Q: What does DFT-r2SCAN give for KTiNbO5 [Pnma]?
A: The total magnetic moment per atom is 0.00 Bohr magnetons per atom.

Task: estimate the r2SCANh result for KNO [C2/m].
Answer: calculated direct band gap 4.79 eV, theoretical density 2.42 g/cm^3 and energy relative to competing phases 8 meV/atom

Q: What does r2SCAN+U give for TiCuLa2O6 [#123]?
A: The formation energy from the elements is -3.06 eV atom⁻¹.

Q: What does DFT-r2SCAN give for SrGaBO4 [I-4]?
A: The cell volume per atom is 12.2 Å3/atom.
Experimentally, SrGaBO4 (Pccn) has a volume of 14.18 Å³/atom (diffraction).

Q: What does DFT-PBE give for TiVF6 [P-31c]?
A: The calculated Eg is 0.21 eV.

Task: estimate the r2SCANh result for BeZnGe2N4 [#6].
Answer: calculated Eg 3.20 eV

Task: estimate the DFT-r2SCAN result for InAgCs2Cl6 double perovskite [#225].
Answer: formation energy from the elements -1.69 eV atom⁻¹

Task: estimate the DFT-r2SCAN result for Pt2PrNa [#225].
Answer: formation energy from the elements -0.71 eV atom⁻¹